DFT results

Calculations on Sc2Ru3Ni3C2 (P-4m2) (-1% biaxial strain in the (001) plane) with MACE-MPA-0 (machine-learned potential) yield an energy relative to the unstrained cell of 2.924 meV/atom and a mean in-plane stress, positive in tension of -3.834 GPa.
Calculations on L12 MnPt3 (Pm-3m) with DFT (PBEsol) yield a volume of 14.5 Å³ per atom. Experimentally, MnPt3 (Pm-3m) has a volume of 14.83 Å³/atom (diffraction).
With PET-OMat-S (machine-learned potential), we obtain for a sheet of tin monoselenide (in-plane ε_xx = ε_yy = -2%) a lowest optical phonon at the zone centre (negative if imaginary) of 15.62 cm⁻¹.
Calculations on Ge₈S₃Se₅ (C2/m, No. 12) with DFT (r2SCAN) yield a lattice constant a of 13.55 Å, a lattice constant b of 7.816 Å, a lattice constant c of 6.782 Å, a density of 5.257 g/cm³, a mean distance to the nearest neighbour of 2.743 Å and a β of the conventional cell of 109.4 °.
With DFT (r2SCAN), we obtain for K₂Ni₂Ge₂O₇ (P3̄1m, No. 162) a net moment of 0.00 μB per atom.
Calculations on SnGeSi₂O₈ (P3m1, No. 156) with revTPSS yield a mean electron mass of 0.57 electron masses.
Calculations on GeSi2O6 (C2) (-1% uniaxial strain along [001]) with DFT (PBEsol) yield an energy relative to the unstrained cell of 0.415 meV/atom and a uniaxial stress, positive in tension of -0.954 GPa.
With DFT (PBEsol), we obtain for FeSi-type osmium monosilicide a bulk modulus of 234 GPa.
Calculations on CsTlTiH₆ (P3m1, No. 156) with DFT (PBE) yield a shear modulus (Hill average) of 7.68 GPa, a Young's modulus (Hill average) of 18.93 GPa, an elastic constant C11 of 27.40 GPa, an elastic constant C12 of 4.19 GPa and an elastic constant C13 of 9.17 GPa.
Calculations on BaMnSb₂ (I4/mmm, No. 139) ((001) biaxial strain, ε = +1.2%) with DFT (PBE) (remark: not the ground state) yield a lattice constant a of 4.537 Å, a density of 5.804 g/cm³ and a mean distance to the nearest neighbour of 3.076 Å. Measurements on unstrained BaMnSb2 (D023, I4/mmm) find a = 4.53, c = 24.34 Å.
With DFT (r2SCAN), we obtain for NaBe2BO3F2 (R32) (remark: doubtful: it relaxed to a cell whose proportions differ from the given one's by over 8%) a volume of 9.8 Å³ per atom. Experiment gives NaBe2BO3F2 (C2) a volume of 10.66 Å³/atom (diffraction).
With PBE+D3(BJ)-ATM, we obtain for KSrCO₃F (P6̄m2, No. 187) (+1.5% [0001] uniaxial strain) (remark: doubtful) a hole mass (harmonic mean over directions) of 1.927 m_e.
Calculations on baddeleyite-type NbNO (+1.5% [001] uniaxial strain) with DFT (PBE) yield a lattice constant a of 4.983 Å, a lattice constant b of 5.028 Å, a lattice constant c of 5.290 Å, a density of 6.253 g/cm³, a mean distance to the nearest neighbour of 2.007 Å and a shortest distance from Nb to its first shell of neighbours of 1.987 Å. Measurements on NbNO (P21/c) find a = 4.97, b = 5.033, c = 5.193 Å (298 K, X-ray diffraction, on the paper's own axes).
Calculations on Co₄NiSi₁₀ (C2/m, No. 12) (-0.8% [001] uniaxial strain) with DFT (PBE) yield a longest distance from Si to its first shell of neighbours of 2.704 Å and a mean transverse strain of 0.297 %.
Calculations on YRu₃Si₂ (P6/mmm, No. 191) (under biaxial strain of -3% in the (0001) plane, other dimensions fixed) with DFT (PBE) (remark: doubtful: the k-mesh, or the interpolation on it, may be too coarse) yield a density of states within about 0.2 eV of the Fermi level of 0.890 states/eV per atom.
With GW (G0W0@PBEsol), we obtain for HfSnO₄ (Cmmm, No. 65) (+2.4% [100] uniaxial strain) a computed band gap of 3.79 eV.
With DFT (PBEsol), we obtain for MnFe (P4/mmm, No. 123) (ε = +2.4% along [001], all other strain components zero) (remark: doubtful) a mean distance to the nearest neighbour of 2.423 Å, a shortest distance from Fe to its first shell of neighbours of 2.423 Å and a longest distance from Fe to its first shell of neighbours of 2.455 Å.
Calculations on HfMoN2 (P-6) with PW91 yield an energy of formation of -1.27 eV per atom.
With SevenNet-l3i5 (machine-learned potential), we obtain for MnFe₂Pd₄Pt₅ (Pmm2, No. 25) (remark: without LO-TO splitting) a top optical phonon of 229 cm⁻¹.
With Stillinger-Weber (force field), we obtain for ZnHgS2 (P-4m2) (-0.75% uniaxial strain along [100]) a lowest optical phonon at the zone centre (negative if imaginary) of 93.59 cm⁻¹.
Calculations on Sr₂MgGe₂O₇ (P4̄2₁m, No. 113) (-0.5% [001] uniaxial strain) with rigid-ion Morse (force field) yield a volume of 15.7 Å³ per atom.
With r²SCAN+rVV10, we obtain for perovskite cesium calcium chloride a lowest optical phonon at the zone centre (negative if imaginary) of 54.73 cm⁻¹.
Calculations on Ag5CuSn2 (Pm) (+0.5% uniaxial strain along [001]) with DFT (PBEsol) yield a computed band gap of 0.00 eV.
With mBJ, we obtain for MgCdHgSe₃ (P3m1, No. 156) ((112̄0) biaxial strain, ε = +0.8%) a mean electron mass of 0.15 electron masses.